{"compound": "TiSeTe", "system": "2D form", "method": "RPBE", "calculated Eg [eV]": 0.3}
{"compound": "zinc-blende ZnSe", "space_group": "F-43m, #216", "system": "-0.75% biaxial strain in the (110) plane", "method": "GW (G₀W₀@PBE)", "calculated Eg [eV]": 2.4, "experimental value": "unstrained ZnSe (zincblende, F-43m): band gap = 2.7 eV (298 K)"}
{"compound": "In2ZnS4", "space_group": "I-4, #82", "method": "HSE06@PBE", "calculated Eg [eV]": 2.6, "experimental value": "In2ZnS4 (phase not stated): band gap = 2.4 eV"}
{"compound": "In4FeMnO8", "space_group": "F-43m, #216", "method": "PW91", "remark": "not the ground state", "calculated Eg [eV]": 0.0}
{"compound": "SnMg2SiO6", "space_group": "R3, #146", "method": "LDA", "calculated Eg [eV]": 3.3}
{"compound": "rock-salt SrTe", "system": "-2.4% biaxial strain in the (111) plane", "method": "r²SCAN", "calculated Eg [eV]": 1.9, "experimental value": "unstrained SrTe (Fm-3m): smallest direct gap = 3.6 eV (optical spectroscopy)"}
{"compound": "Ta4C3Si", "space_group": "P6_3/mmc, #194", "method": "revPBE", "calculated Eg [eV]": 0.0}
{"compound": "HgZn3S4", "space_group": "Pm", "system": "at 6 GPa", "method": "PBE0@PBE", "calculated Eg [eV]": 3.2}
{"compound": "ordered Ga0.5Al0.5N", "space_group": "P3m1, #156", "method": "GW (G₀W₀@PBEsol)", "calculated Eg [eV]": 4.3}
{"compound": "InBa2SbO6", "space_group": "R-3, #148", "system": "on the lattice of Ba2BiSbO6", "method": "PBEsol", "remark": "doubtful", "calculated Eg [eV]": 0.4}
{"compound": "TaLi2PO6", "space_group": "P4/m, #83", "system": "at 2 GPa", "method": "HSE06@PBE", "calculated Eg [eV]": 3.7}
{"compound": "Mo2InCsO8", "space_group": "P-3m1, #164", "method": "PBEsol", "calculated Eg [eV]": 4.2}
{"compound": "AlBN2", "space_group": "P3m1, #156", "system": "at 16 GPa", "method": "PBEsol+D3(BJ)", "calculated Eg [eV]": 3.9}
{"compound": "Al4Te2SeS", "space_group": "P3, #143", "method": "r2SCAN+D3(BJ)", "calculated Eg [eV]": 1.2}
{"compound": "AlCoBi2O6", "space_group": "Pmm2, #25", "method": "LDA+U", "remark": "not the ground state", "calculated Eg [eV]": 1.0}
{"compound": "HfSi5C3Ge3", "space_group": "Pm, #6", "method": "PBEsol", "calculated Eg [eV]": 0.0}
{"compound": "Pb2ZrTiO6", "space_group": "P4mm", "method": "PBE+U", "calculated Eg [eV]": 2.5}
{"compound": "Cd2HgSe3", "space_group": "Imm2", "method": "B3PW91", "calculated Eg [eV]": 0.9}
{"compound": "ordered Zr0.5Ti0.5O2", "space_group": "I-4m2, #119", "system": "+3% biaxial strain in the (001) plane", "method": "WC", "calculated Eg [eV]": 2.0, "experimental value": "unstrained Zr0.5Ti0.5O2 (alloy, Pbcn): band gap = 3.65 eV (diffuse reflectance at room temperature)"}
{"compound": "AlFe2BiO6", "space_group": "R3, #146", "system": "+2.4% shear strain between [1-100] and [0001]", "method": "PBE", "calculated Eg [eV]": 0.6}
{"compound": "YInN2", "space_group": "R-3m", "system": "on the lattice of ScInN2", "method": "r²SCAN", "calculated Eg [eV]": 2.5}
{"compound": "WSSe", "space_group": "P-6m2, #187", "method": "HSE06@PBE", "calculated Eg [eV]": 1.3, "experimental value": "WSSe (P3m1): optical gap = 1.89 eV (film, 1 layer, 4 K, reflectance contrast and photoluminescence)"}
{"compound": "ordered GaSe0.625S0.375", "space_group": "P3m1, #156", "method": "HSE06@PBE", "calculated Eg [eV]": 1.6}
{"compound": "Zr2ScKO6", "space_group": "Amm2, #38", "method": "LDA", "calculated Eg [eV]": 3.3}
{"compound": "alpha-KHF2", "system": "+1.5% uniaxial strain along [100]", "method": "PBEsol", "calculated Eg [eV]": 6.8}
{"compound": "Zn2Cd2S3Se", "space_group": "R3m, #160", "system": "+3% uniaxial strain along [0001]", "method": "r2SCANh", "calculated Eg [eV]": 1.3}
{"compound": "AlNiCo2", "space_group": "Pmmm, #47", "method": "WC", "calculated Eg [eV]": 0.0}
{"compound": "TiV3O6", "space_group": "R3", "system": "-0.5% biaxial strain in the (0001) plane", "method": "HSEsol", "calculated Eg [eV]": 0.0}
{"compound": "SnBiSbS4", "system": "sheet", "method": "LDA", "calculated Eg [eV]": 0.5}
{"compound": "InAgCs2Cl6 double perovskite", "method": "PBE", "calculated Eg [eV]": 1.0}
{"compound": "Ruddlesden-Popper CoLa2O4", "space_group": "I4/mmm, #139", "method": "WC", "calculated Eg [eV]": 0.0}
{"compound": "rock-salt KCl", "space_group": "Fm-3m, #225", "method": "HSE06", "calculated Eg [eV]": 6.5, "experimental value": "band gap = 8.7 eV"}